Task: estimate the SevenNet-l3i5 (machine-learned potential) result for Cd2Hg3ZnSe3Te3 (space group Cm).
Answer: enthalpy of formation -0.35 eV/atom

Q: What does PBEsol give for SnSiGe2O8 (space group Immm)?
A: The conduction-band effective mass is 0.26 m_e.

Task: estimate the LAK result for the (010) surface of K2AgTaS4 (space group Fddd) (16.9 Å film).
Answer: E_vac − E_CBM 3.08 eV

Q: What does rSCAN give for the antifluorite potassium telluride (111) surface (9.5 Å thick layer)?
A: The VBM depth below vacuum is 3.70 eV.

Q: What does HSE06 give for the monoclinic MgCdZn2S4 (010) surface (space group Cm) (5.9 Å thick layer)?
A: The computed direct band gap is 3.656 eV.

Task: estimate the PBE+D3(BJ) result for Pt3SSe3Te2 (space group P3m1).
Answer: a-axis lattice constant 3.844 angstrom and c lattice constant 14.62 angstrom

Q: What does rSCAN give for the rhombohedral WMo3 (0001) surface (space group R-3m) (4.5 Å thick layer)?
A: The work function Φ is 4.01 eV.

Task: estimate the B3LYP result for a sheet of V2MoO8 (space group Cm) (2 layers) (remark: doubtful).
Answer: E_vac − E_CBM 7.47 eV

Task: estimate the PBE result for a Hg_i^{0} center in hexagonal Hg (mercury) (space group P6/mmm) (relative to the pure elements, supercell of 27 atoms).
Answer: defect formation energy 0.31 eV

Q: What does PBE give for Ba2Sr2HfZr3O12 (space group P-1)?
A: The enthalpy of formation is -3.33 eV/atom.

Q: What does PBE give for a 2D sheet of HfSSe (remark: doubtful)?
A: The VBM depth below vacuum is 5.61 eV.

Q: What does PBEsol give for MnP-type nickel germanide?
A: The atomic volume is 13.1 Å³/atom.
Experiment gives it a volume of 13.40 Å³/atom (diffraction).